In the lab, Li2O (Fm-3m) shows a static permittivity of 6 (at 7-15 GHz, before irradiation, microwave cavity perturbation). We ran r²SCANh on antifluorite lithium oxide and found that its low-frequency dielectric constant is 6.9. When PdSc2Ge in #11 is calculated with r²SCAN, the ρ is 5.83 g/cm³, the energy above the lowest-energy combination of other phases is 14 meV atom⁻¹, the atomisation energy per atom is 4.92 eV per atom and the electronic density of states at the Fermi level N(E_F) is 0.17 per eV per atom. We ran HSE on AgZnCl3 in C2/c and found that its computed VBM–CBM gap is 3.76 eV. When WCa2O5 in #14 is calculated with HSE, the enthalpy of formation is -2.74 eV per atom. We ran HSE06, of the electrons alone, at long wavelengths on calcium orthostannate in #55 and found that its refractive index anisotropy (Δn) is 0.055 and its index of refraction is 1.865. We ran r²SCAN+rVV10 on a (1 1 0)-oriented β1-trinickel silicide surface (no spin) and found that its WF is 4.85 eV. When TiWN2 in P4/mmm is calculated with r²SCAN, the atomic volume is 9.8 Å3/atom. When ordered Ga0.2Al0.8Sb in #44 is calculated with r²SCAN's bands fitted to HSE06's (with spin-orbit coupling), the bandgap of the input band structure (HSE06 with SOC) is 1.38 eV. As measured, NaN3 (R-3m) has a size of the birefringence of 0.36 (at 589 nm) and a refractive index of 1.52 (along c). When sodium azide in #166 is calculated with r²SCANh, of the electrons alone, at long wavelengths, the refractive index anisotropy (Δn) is 0.400 and the index of refraction is 1.501. We ran r²SCAN on a (3 3 1)-oriented Heusler SnZrCo2 surface in #225 and found that its WF is 3.67 eV. When MgMnCr4O8 in F-43m is calculated with r²SCAN+U, for one domain at 0 K, the absolute c-axis piezoelectric strain coefficient d_33 is 0.0 pC/N. When CrB-type PdZr is calculated with r²SCAN, the shear modulus μ is 37 GPa and the elastic modulus (E) is 103 GPa. We ran r²SCAN on SrCoSi in P4/nmm and found that its ħω_p (minimum over directions) is 3.16 eV, its maximum plasma frequency over all directions is 3.55 eV, its plasma frequency along the a axis is 3.16 eV, its plasma frequency along the b axis is 3.16 eV, its ω_p (E ∥ c) is 3.55 eV and its RMS Fermi velocity v_F,rms is 4.50 10⁵ m/s. We ran r²SCAN on a (0 1 0)-oriented InBe2SbN4 surface in #31 and found that its E_surf is 1.08 J/m2. We ran r²SCAN+rVV10 on BaMg5Bi4 in P-3m1 and found that its ρ is 5.93 g/cm³, its energy above the lowest-energy combination of other phases is 7 meV atom⁻¹ and its atomisation energy per atom is 2.69 eV per atom. When Mg2In2TeS4 in P-3m1 is calculated with HSE06+D3, the enthalpy of formation is -0.98 eV per atom. When thorium diselenide in #62 is calculated with r²SCAN+rVV10, the magnetization M is 0.00 μ_B/atom. When MgTb2 in #139 is calculated with r²SCAN, for the best-conducting or the mean polarisation (remark: above a zero of ε1 at 1.56 eV that is too damped to count), the energy of the first plasmon for the polarisation of highest conductivity or averaged over polarisations is 12.01 eV. When Zn2SrO3 in #31 is calculated with r²SCAN, the ρ is 5.35 g/cm³, the energy above the lowest-energy combination of other phases is 77 meV atom⁻¹ and the atomisation energy per atom is 4.23 eV per atom. Experiment gives GeTe (R3m) a linear thermal expansion coefficient of 23 10⁻⁶/K (298 K). We ran r²SCAN+rVV10, quasi-harmonic to first order on α-GeTe in R3m and found that its r²SCAN mean coefficient of linear thermal expansion (CLTE) between 300 and 1000 K is 14.0 ×10⁻⁶ K⁻¹, its isochoric temperature derivative of pressure at 300 K from r2SCAN is 1.40 MPa/K, its average Grüneisen parameter at 300 K from dispersion-corrected r2SCAN is 0.939 and its r2SCAN-calculated average linear thermal expansivity at T = 300 K is 13.9 ×10⁻⁶ K⁻¹. We ran r²SCAN+rVV10 on CuLuSrS3 in #63 and found that its ρ is 5.65 g/cm³, its energy above the lowest-energy combination of other phases is -51 meV atom⁻¹ and its atomisation energy per atom is 5.26 eV per atom. We ran r²SCAN+rVV10 on CsNa2AsO4 in I-42m and found that its r2SCAN Boltzmann-transport lattice thermal conductivity κ_l along the best-conducting direction at 300 K is 1.83 W m-1 K-1. When Pu3Al in Pm-3m is calculated with r²SCAN, the magnetization M is 4.39 μ_B/atom. When Ni3Y2Si5 in #72 is calculated with r²SCAN, the magnetization M is 0.00 μ_B/atom. We ran r²SCAN on gamma-dicalcium silicate in #62 and found that its r2SCAN Boltzmann-transport lattice thermal conductivity κ_l along the best-conducting direction at 300 K is 8.92 W m-1 K-1. When Au3SnAs7 in P21/m is calculated with HSE, the Λ at κ_cum/κ_L = 0.5 (HSE06 phonon BTE, 300 K) is 54.6 nm and the Γ_4ph/Γ_total of heat-carrying modes (300 K, BTE, HSE06) is 9.5 %. When Zr5ZnSn3 in P63/mcm is calculated with r²SCAN, the magnetization M is 0.00 μ_B/atom. When HfHoB4 in #191 is calculated with r²SCAN, the enthalpy of formation is -0.90 eV per atom. When Ti4FeMgO10 in #38 is calculated with r²SCAN, the magnetization M is 0.00 μ_B/atom. We ran r²SCAN on a (1 1 0)-oriented Al2BeSiN4 surface in #7 (remark: may be polar) and found that its E_surf is 2.38 J/m2. When Li2FeInO4 in I-4m2 is calculated with r²SCAN+U, the computed VBM–CBM gap is 2.78 eV. Experiment gives SrI2 (Pbca) a volume of 41.45 Å³/atom (diffraction). When strontium iodide in #61 is calculated with HSE06+D3, the atomic volume is 39.2 Å3/atom.